DFT results

crystal, space group, case, method, remark, result, measured
Li4Zn3S5, "I-4m2, No. 119", -, HSE06, -, theoretical band gap 3.78 eV, -
Mn3Bi, Cmcm, -, r2SCAN, -, mean atomic volume 19.3 Å3/atom, -
LiCa3FeO6, "R-3c, No. 167", -, r2SCAN, -, incompressibility 123 GPa, -
(101)-oriented orthorhombic Mn2B surface, -, -, r2SCAN, -, surface energy γ 2.57 J/m², -
Mg3(SO4)2(SeO4), "Pnma, No. 62", -, r2SCAN, -, G-modulus 46 GPa; Young's modulus 113 GPa, -
ScAlO3, P63/mmc, -, r2SCAN, -, formation enthalpy -3.56 eV/atom, -
(100)-oriented ScSn3 surface, "Cmcm, No. 63", -, r2SCAN, -, r2SCAN molecular adsorption energy of NH3 -1.26 eV, -
Ni2RhCu, "P4/mmm, No. 123", -, r2SCAN, -, formation enthalpy 0.04 eV/atom, -
HgMo2Te4, "P-3m1, No. 164", -, "the study of doping limits (r²SCAN+rVV10, against HSE06's band edges)", -, n-type pinning energy below the CBM -0.92 eV, -
Na2Ti3O7, "P2_1/m, No. 11", -, r2SCAN, -, mean atomic volume 12.0 Å3/atom, volume 12.16 Å³/atom (diffraction)
(110)-oriented B2 NiGa surface, "Pm-3m, No. 221", sites: 2, "RPA, on RPBE's structures", -, RPA adsorption energy of CO -0.61 eV, -
CaY3CuAu3Si4, Cmcm, (111) surface, r2SCAN, -, surface energy γ 1.06 J/m², -
Ca2PbF6, "I4/mmm, No. 139", -, r²SCAN+rVV10, -, density ρ 5.12 g cm⁻³; E_compound − E_competing phases 22 meV atom⁻¹; cohesive energy (E_coh) 5.13 eV/atom, -
VW8In, "I4/mmm, No. 139", -, PBEsol, -, density ρ 16.66 g cm⁻³; E_compound − E_competing phases 72 meV atom⁻¹; density of states at the Fermi level 0.62 per eV per atom, -
(121)-oriented Ti3Ni4Si4 surface, "Immm, No. 71", nonmagnetic calculation, r2SCAN, -, vacuum work function 4.62 eV, -
(11-20)-oriented La2Th surface, "P6/mmm, No. 191", -, r²SCAN+rVV10, -, surface energy γ 1.01 J/m², -
InGa3Te4, "R3m, No. 160", -, r²SCAN+rVV10, -, magnetization M 0.00 μ_B/atom, -
Sr21B6N20, "P1, No. 1", -, r2SCAN, -, density ρ 4.22 g cm⁻³; E_compound − E_competing phases 34 meV atom⁻¹; cohesive energy (E_coh) 4.66 eV/atom, -
KBaVO4, "Pnma, No. 62", -, GW (G0W0 from r²SCAN), -, theoretical band gap 6.68 eV, -
Nb3V, "Fm-3m, No. 225", -, r²SCAN+rVV10, -, mean atomic volume 17.1 Å3/atom, -
GaS, "Pnnm, No. 58", -, r2SCAN, -, G-modulus 20 GPa; Young's modulus 50 GPa, -
LaTiSbO6, P2/m, -, r2SCAN, -, formation enthalpy -2.85 eV/atom, -
NaPt, "P-6m2, No. 187", -, r2SCAN, -, mean atomic volume 16.5 Å3/atom, -
Ge4Te3Se, R3m, -, HSE06, -, theoretical smallest direct gap 0.48 eV; theoretical SOC-corrected band gap 0.42 eV, -
(80-1)-oriented Cu4Mg4NiO9 surface, "C2/m, No. 12", slab: large, the study of adsorption in HSE06 (starting from r²SCAN's structures), -, E_ads of OH (HSE06) 1.84 eV, -
BaSi2O2N2, Pbcn, -, "r²SCAN+U, at the ground state's structure", -, estimated depth of the Ce³⁺ 5d level below the conduction band edge 0.81 eV, -
Ge2Nb5S10, "Cmcm, No. 63", -, r²SCAN+rVV10, -, formation enthalpy -1.11 eV/atom, -
Na5Ca7Co4N12, "Pm, No. 6", -, r2SCAN, -, largest site-resolved magnetic moment 1.66 μB; μ_0M_s 0.00 T; FM stabilisation energy against the most favourable competing order -23 meV per magnetic atom, -
(10-17)-oriented La2NS surface, "R-3m, No. 166", -, r2SCAN, -, surface energy γ 0.90 J/m², -
Ca2Fe10O17, "P321, No. 150", elements: metals, r²SCAN+U, -, lowest antisite pair formation energy 0.13 eV, -
Mg3ScN3, "P6_3/mmc, No. 194", -, r2SCAN, -, mean atomic volume 12.1 Å3/atom, -
Zr36ReAl17C18, "P-6m2, No. 187", -, r2SCAN, the magnetic order is undecided, magnetization M 0.01 μ_B/atom, -